According to DFT (PBE), a 2D sheet of BiSb3Se2Te4 (biaxial strain ε_∥ = +1%) has an ionization potential of 5.18 eV. At the r2SCAN meta-GGA level, C2LaNb (P4/mmm) (lattice parameters set to ScNbC2 values) shows a near-Fermi-level density of states (DOS, window half-width ≈ 0.2 eV) of 0.250 states/eV per atom and a mean carrier speed at the Fermi energy of 5.414 10⁵ m/s. According to DFT (PBEsol), CuAu-I-type AsGa2Sb (-0.8% (100) biaxial strain) (remark: without LO-TO splitting) has a highest-frequency Γ mode without LO–TO splitting of 248 cm^-1. At the GW (G₀W₀@PBEsol) level, cinnabar-type mercuric telluride shows a theoretical E_gap of 0.58 eV. As measured, HgTe (F-43m) has a band gap of 0 eV (a semimetal, at an unstated temperature). According to r2SCAN meta-GGA, InGaO3 (R3c) (+4.5% uniaxial strain along [0001]) has a conduction-band effective mass of 0.20 m₀. According to r²SCAN+D3(BJ), orthorhombic SiSe2 (Ibam) (-1.5% biaxial strain in the (100) plane) has an average volume per atom of 27.4 Å3/atom. Experimentally, unstrained SiSe2 (Ibam) has a volume of 28.25 Å³/atom (diffraction). According to revTPSS, AlGa2InO6 (R3) (remark: doubtful) has a reciprocal of the direction-averaged inverse hole effective mass of 1.791 m₀. According to DFT-LDA, Nb3TaTe8 (P2/m) has a near-Fermi-level density of states (DOS, window half-width ≈ 0.4 eV) of 0.653 states/eV per atom. At the DFT (PBE) level, Ge2Ni3Si2Zr2 (Cmce) shows an average volume per atom of 14.4 Å3/atom. According to DFT-LDA, AlAsGaSb (P3m1) has a B_0 of 64 GPa. At the DFT (PBEsol) level, Co3Ag (Imm2) (+1.5% shear strain between [001] and [010]) shows a near-Fermi-level density of states (DOS, window half-width ≈ 0.2 eV) of 0.891 states/eV per atom, a spin polarisation in the vicinity of the Fermi level of -63.16 %, a highest spin magnetic moment among all atomic sites of 1.694 Bohr magnetons, an E_strained − E_unstrained of 0.290 meV atom⁻¹ and a σ_shear of 0.505 GPa. According to DFT (PBE), AuCuHg2Si2 (F222) (external pressure of 5 GPa) has a near-Fermi-level density of states (DOS, window half-width ≈ 0.2 eV) of 0.350 states/eV per atom. At the DFT (PBEsol) level, AlCu3In2O6 (C2/m) (+1.5% (010) biaxial strain) shows a unit cell dimension a of 15.11 Å, a b-axis lattice constant of 3.085 Å, a lattice constant c of 6.852 Å, a crystal density of 5.974 g/cm3, a mean nearest-neighbour (NN) spacing of 1.925 Å and a shortest center-to-vertex distance in the In coordination polyhedron of 2.164 Å. According to DFT (PBEsol), Sc3Al2N5 (Immm) (+1% biaxial strain in the (001) plane, other dimensions held) has a mean nearest-neighbour (NN) spacing of 2.132 Å, a shortest center-to-vertex distance in the N coordination polyhedron of 2.092 Å and a longest N–X distance (X = first-shell neighbor) of 2.253 Å. At the HSE06@PBE level, Ag2CdSe4Si (Ama2) shows a theoretical E_gap of 1.20 eV. According to DFT (PBE), Al2AsB2N3 (Pmm2) (lattice parameters set to Al2B2N3P values) has a reciprocal of the direction-averaged inverse hole effective mass of 0.668 m₀. At the DFT (PBEsol) level, MnFeNi2 (Pmmm) (+1.5% biaxial strain in the (010) plane) shows a longest Fe–X distance (X = first-shell neighbor) of 2.514 Å and a strain perpendicular to the (010) plane of -1.481 %. According to DFT (PBE), ScInGa2O6 (P-3m1) (-2% biaxial strain in the (10-10) plane) has a theoretical lowest direct bandgap of 2.532 eV. At the DFT (PBE) level, LaLuO2S (P3m1) shows a conduction-band effective mass of 0.53 m₀. According to SCAN, ThNiSn (F-43m) has a reciprocal of the direction-averaged inverse hole effective mass of 0.344 m₀. According to PBE0@PBE, anatase-type zirconium dioxide has a theoretical lowest direct bandgap of 6.854 eV. Measurements on ZrO2 (monoclinic, P21/c) find a smallest direct gap of 5.3 eV (electron energy loss spectroscopy). According to DFT (PBE), Ta2W3MoN6 (Amm2) (+4.5% uniaxial strain along [010]) has a longest N–X distance (X = first-shell neighbor) of 2.254 Å and a ⟨ε_⊥⟩ of -0.960 %. At the DFT (PBE) level, LuNi2B2Ge (I4/mmm) (remark: doubtful: it includes the strain energy of another functional's geometry) shows an E_form of -0.09 eV/atom. At the GFN1-xTB (tight binding) level, GeN4Si2 (Pm) (-3% [100] uniaxial strain) shows an average volume per atom of 11.6 Å3/atom. At the r²SCAN+rVV10 level, W3MoSe8 (Pmm2) shows a theoretical lowest direct bandgap of 1.193 eV. At the mBJ level, O5SnW (C2) shows a reciprocal of the direction-averaged inverse hole effective mass of 4.342 m₀. According to HSEsol, AsGa6P4Sb (Pm) has a theoretical lowest direct bandgap of 1.278 eV. According to DFT (PBEsol), AlBGa4N6 (P3m1) has a reciprocal of the direction-averaged inverse hole effective mass of 0.601 m₀. At the DFT (PBEsol) level, As5In6P (P3m1) shows an average volume per atom of 27.7 Å3/atom. According to MACE-MPA-0 (machine-learned potential), CaLa2O6Ti (P21/c) (+1.5% [010] uniaxial strain) has an E_strained − E_unstrained of 1.445 meV atom⁻¹ and a uniaxial stress (tension positive) of 2.254 GPa. According to DFT-LDA, Mg2PI (P3m1) has a reciprocal of the direction-averaged inverse hole effective mass of 0.386 m₀. At the DFT (PBEsol) level, CoNb (P-6m2) shows a net magnetic moment μ of 0.32 μB per atom.